Simulation summary

We ran DFT-PBE on HgSn2Sr4 (space group R-3m, No. 166) and found that its calculated least direct gap is 0.67 eV.
We ran r²SCAN+U on Mn2GeO4 (space group Fddd) and found that its formation energy is -2.0 eV per atom.
When Sb2Se2Te (space group P21/m, No. 11) is calculated with r²SCAN+rVV10, the formation energy is -0.2 eV per atom.
When Pb2Fe2O5 (space group I-4m2) is calculated with PBE+U, the formation energy is -1.5 eV per atom.
We ran DFT-PBE on B2Co4Fe3Rh (space group P4/mbm, No. 127) and found that its formation energy is -0.1 eV per atom.
We ran DFT-PBE on AsOPrS2 (space group P21/c, No. 14) and found that its volume is 23 Å³ per atom.
When PbS (space group P-62m) is calculated with DFT-PBE, the volume is 49 Å³ per atom. In the lab, PbS (Fm-3m) shows a volume of 26.06 Å³/atom (250 K, diffraction).
We ran DFT (r2SCAN) on B5P3S3 (space group Pmm2, No. 25) and found that its density is 2.88 g/cm³ and its cohesive energy is 4.98 eV/atom.
We ran hybrid DFT (HSE06) on B2Cs2O6Zr (space group R-3m, No. 166) and found that its calculated least direct gap is 5.19 eV.
When Ag2BiI3Te (space group Cm, No. 8) is calculated with r²SCAN+rVV10, the volume is 36 Å³ per atom.
When LuS2Tl (space group R-3m, No. 166) is calculated with r²SCAN+rVV10, the volume is 25 Å³ per atom.
We ran DFT (r2SCAN) on Au3Lu3Sb4 (space group I-43d, No. 220) and found that its net magnetic moment is 0.0 μB per atom.
We ran G0W0 with the Bethe-Salpeter equation (from r²SCAN) on BaH4N2 (space group C2/m, No. 12) and found that its calculated optical gap by G0W0 and the Bethe-Salpeter equation is 4.08 eV, its energy of the lowest direct exciton by G0W0 and the Bethe-Salpeter equation is 4.08 eV and its calculated binding energy of the exciton that the optical gap counts is 0.68 eV.
We ran rev-vdW-DF2 on β-ClNZr and found that its volume is 17 Å³ per atom. Experimentally, it has a volume of 17.29 Å³/atom (diffraction).
When Li3VS4 (space group I-42m) is calculated with r²SCAN+rVV10, the formation energy is -1.2 eV per atom.
When ClNSi (space group Pca21, No. 29) is calculated with hybrid DFT (HSE06), the calculated band gap is 6.9 eV.